{"compound": "Mg3Y4Ga", "space_group": "P4/mmm", "system": "+1.5% biaxial strain in the (001) plane", "method": "DFT (r2SCAN)", "theoretical E_g [eV]": 0.00}
{"compound": "ZnMgSc6N2", "space_group": "R32", "method": "AM05", "theoretical E_g [eV]": 0.00}
{"compound": "Ba2I3Br", "space_group": "P-3m1", "method": "DFT (r2SCAN)", "remark": "doubtful: two programs disagree under PBEsol", "theoretical E_g [eV]": 3.05}
{"compound": "FeSi2", "space_group": "Cmce", "system": "+3% biaxial strain in the (100) plane, other dimensions held", "method": "hybrid DFT (HSE06)", "theoretical E_g [eV]": 1.50, "expt.": "unstrained FeSi2 (orthorhombic β, Cmce): band gap 0.85 eV (298 K, direct)"}
{"compound": "C7H16F3NO3S", "space_group": "P-1", "system": "at 2 GPa", "method": "DD-RSH-CAM", "theoretical E_g [eV]": 11.51}
{"compound": "Sr2Mg2SiGa", "space_group": "P2_1/m", "method": "HISS", "theoretical E_g [eV]": 0.00}
{"compound": "CoCa8", "space_group": "Fm-3m", "system": "-1.5% uniaxial strain along [110]", "method": "GAM", "theoretical E_g [eV]": 0.00}
{"compound": "OsCs2Cl2Br4", "space_group": "I4/mmm", "method": "DFT (r2SCAN)", "theoretical E_g [eV]": 0.20}
{"compound": "Ga5AlCu2La2", "space_group": "Amm2", "system": "-1.2% uniaxial strain along [001]", "method": "HISS+SOC", "theoretical E_g [eV]": 0.00}
{"compound": "dolomite-type CdMgC2O6", "space_group": "R-3", "system": "-4.5% uniaxial strain along [11-20], other dimensions held", "method": "hybrid DFT (HSE06)", "theoretical E_g [eV]": 5.89}
{"compound": "Zr2TiMoSi4", "space_group": "Pm", "method": "DFT (r2SCAN)", "theoretical E_g [eV]": 0.00}
{"compound": "V2Sr2O7", "space_group": "Cmcm", "method": "hybrid DFT (HSE06)", "theoretical E_g [eV]": 2.44, "expt.": "V2Sr2O7 (P-1): band gap 2.97 eV (powder, UV-visible absorption edge)"}
{"compound": "chalcopyrite InLiSe2", "method": "HSE12", "theoretical E_g [eV]": 2.91, "expt.": "InLiSe2 (Pna21): band gap 2.85 eV"}
{"compound": "SnTaMoS6", "space_group": "P3m1", "system": "at 3 GPa", "method": "DFT (LDA)", "theoretical E_g [eV]": 0.00}
{"compound": "Cu4GeTe5", "space_group": "R-3m", "system": "on the lattice of Sn4GeTe5", "method": "hybrid DFT (HSE06)", "theoretical E_g [eV]": 0.00}
{"compound": "Hf2ZrN2", "space_group": "R3m", "system": "at 10 GPa", "method": "r²SCAN-L", "theoretical E_g [eV]": 0.00}
{"compound": "anti-ReO3 Cu3N", "system": "+0.8% biaxial strain in the (110) plane", "method": "LC-ωPBE", "theoretical E_g [eV]": 4.87, "expt.": "unstrained Cu3N (anti-ReO3, Pm-3m): optical gap 1.92 eV (UV-vis absorption)"}
{"compound": "Fe6GeO8", "space_group": "Fm-3m", "system": "at 6 GPa", "method": "hybrid DFT (HSE06)", "theoretical E_g [eV]": 2.68}
{"compound": "BiZn2Na2As", "space_group": "P-4m2", "method": "optB88-vdW", "theoretical E_g [eV]": 0.00}
{"compound": "GaAlRu4La4", "space_group": "C2", "system": "-1.2% biaxial strain in the (100) plane", "method": "DFT (PBEsol)", "theoretical E_g [eV]": 0.00}
{"compound": "GaMn5", "space_group": "Cmmm", "system": "+1% biaxial strain in the (001) plane", "method": "MS-B86bl", "remark": "doubtful", "theoretical E_g [eV]": 0.00}
{"compound": "BeSnPb2Te4", "space_group": "C2/m", "method": "SOGGA", "theoretical E_g [eV]": 0.00}
{"compound": "C4H6N4O3S2", "space_group": "P-1", "method": "HSE06+D3(BJ)", "theoretical E_g [eV]": 4.50}
{"compound": "PdNb2", "space_group": "P4/nmm", "method": "hybrid DFT (HSE06)", "theoretical E_g [eV]": 0.00}